Within PBE, Cr3Ge (No. 223) is found to have an average volume per atom of 12 A^3/atom.
Within r²SCAN+U+rVV10, Ni(OH)4 (No. 41) is found to have an average volume per atom of 7 A^3/atom.
LuCrSe3 (Cmcm) was studied in r2SCAN, where its average volume per atom equals 21 A^3/atom.
Sr2Co2O5 (No. 38) was studied in r²SCAN+U, where its average volume per atom equals 13 A^3/atom. In the lab, Sr2Co2O5 (Ima2) shows a volume of 13.36 Å³/atom (diffraction).
Within r2SCAN, SrMg2(PO4)2 (P-3) is found to have an average volume per atom of 14 A^3/atom.
EuTa2B6 (No. 71) was studied in r2SCAN, where its average volume per atom equals 11 A^3/atom.
Within r2SCAN, BeF2 (No. 227) is found to have an average volume per atom of 15 A^3/atom. As measured, BeF2 (P6222) has a volume of 12.43 Å³/atom (diffraction).
Bi2VTe4 (R-3m) was studied in r²SCAN+rVV10, where its average volume per atom equals 32 A^3/atom.